Compound  Symmetry  System  Functional  Volume [Å³ per atom]  lab value
Sr2RuS4  I4/mmm  at 4 GPa  SCAN+rVV10  21.5  -
AgMg2Br5  No. 63  -  DFT (LDA)  26.2  -
Ti5Se4  I4/m  at 5 GPa  PET-OMat-S (machine-learned potential)  17.4  -
HfCa3Sr3O8  No. 12  uniaxially strained by +2% along [001]  DFT-HSE06  16.1  -
beta-NbBiO4  -  -0.5% (010) biaxial strain  DFT-PBEsol  13.4  unstrained NbBiO4 (P-1): volume = 13.55 Å³/atom (diffraction)
WZnO4  No. 2  -  DFT-r2SCAN  11.0  WZnO4 (P2/c): volume = 11.07 Å³/atom (293 K, diffraction)
PbK2Cl4  No. 12  +0.8% (001) biaxial strain  PET-OMAD-S (machine-learned potential)  31.0  -
SiSe2  No. 20  -  DFT (LDA)  26.8  SiSe2 (Ibam): volume = 28.25 Å³/atom (diffraction)
zinc-blende Si0.5Sn0.5  -  -  DFT-r2SCAN  27.2  -
Ga2Ru3Mo3  No. 160  +1% (0001) biaxial strain  DFT-r2SCAN  14.6  -
Sn2Si5C4Ge3  No. 160  -  rev-vdW-DF2  16.7  -
BaZrAs2  P63/mmc  -  DFT-PBEsol  25.8  -
TaNbSn4  I422  +1.5% biaxial strain in the (110) plane  DFT-PBEsol  22.3  -
GaInNi6N  No. 119  -  DFT-PBEsol  11.2  -
Sn4CdPbS6  No. 10  pressurized to 6 GPa  MACE-MPA-0 (machine-learned potential)  22.6  -
Cd2GeSe4  No. 5  -  PET-OMAD-S (machine-learned potential)  25.9  -